{"formula": "Cs₃RbNa₂As₂", "sg": "P3m1", "case": "cell parameters taken from Cs₃RbNa₂P₂", "xc": "SG4", "remark": "without LO-TO splitting", "highest phonon wavenumber at q = 0 (without LO–TO splitting) [cm-1]": 177}
{"formula": "spinel ZnGa₂O₄", "sg": "Fd3̄m", "case": "uniaxial [110] strain of +3%", "xc": "B1WC", "theoretical minimum direct energy gap [eV]": 4.075}
{"formula": "Zr₄GeSi", "sg": "I422", "xc": "r²SCAN", "atomic volume [A^3/atom]": 19.7}
{"formula": "MgTl₂SeSTe₂", "sg": "P1", "xc": "r²SCAN", "atomic volume [A^3/atom]": 32.7}
{"formula": "Mg₆SeTe₅", "sg": "R3", "case": "(101̄0) plane strained biaxially by +1%", "xc": "r²SCAN", "theoretical minimum direct energy gap [eV]": 2.846}
{"formula": "ScTiAg8", "sg": "P4/m", "xc": "r2SCAN+SOC", "formation energy [eV/atom]": -0.07}
{"formula": "Ge₃C", "sg": "C2/m", "xc": "GGA-PBEsol", "min. optical phonon freq. at Γ (imag. as negative) [cm-1]": 55.01}
{"formula": "rhombohedral KNbO3", "sg": "R3m", "case": "+2.4% biaxial strain in the (11-20) plane", "xc": "GGA-PBEsol", "remark": "without LO-TO splitting", "highest phonon wavenumber at q = 0 (without LO–TO splitting) [cm-1]": 593, "expt.": "unstrained KNbO3 (R3m): highest zone-centre phonon 600 cm⁻¹ (A1(TO) frequency)"}
{"formula": "zinc-blende GaSb", "sg": "F-43m", "xc": "AFQMC", "atomisation energy per atom [eV/atom]": 3.103, "expt.": "cohesive energy 139 kcal/mol (four-coordinate structure)"}
{"formula": "monoclinic InNbO₄", "xc": "LDA", "atomic volume [A^3/atom]": 11.7, "expt.": "volume 11.96 Å³/atom (diffraction)"}
{"formula": "TaPd₆Zn", "sg": "P4/mmm", "xc": "LDA", "remark": "doubtful: it includes the strain energy of another functional's geometry", "formation energy [eV/atom]": -0.48}
{"formula": "Na₂LaScTe₄", "sg": "P2/m", "xc": "r2SCAN+rVV10", "remark": "doubtful: it includes the strain energy of another functional's geometry", "formation energy [eV/atom]": -1.51}
{"formula": "PbCdTe₂", "sg": "P3m1", "xc": "HSE", "theoretical band gap Eg [eV]": 1.08}
{"formula": "B1 SrO", "case": "(110)-plane biaxial strain: +2.4%, cell clamped out of plane", "xc": "PBEsol+D3", "elastic strain energy [meV/atom]": 13.50, "mean in-plane stress (negative in compression) [GPa]": 5.111}
{"formula": "Nb10SnPb", "sg": "C2/m", "case": "-2.25% uniaxial strain along [100]", "xc": "GGA-PBEsol", "min. optical phonon freq. at Γ (imag. as negative) [cm-1]": 62.46}
{"formula": "trigonal BaSi₂", "case": "pressure: 1 GPa", "xc": "LDA", "atomic volume [A^3/atom]": 23.5, "expt.": "BaSi2 (P-3m1) at ambient pressure: volume 25.20 Å³/atom (diffraction)"}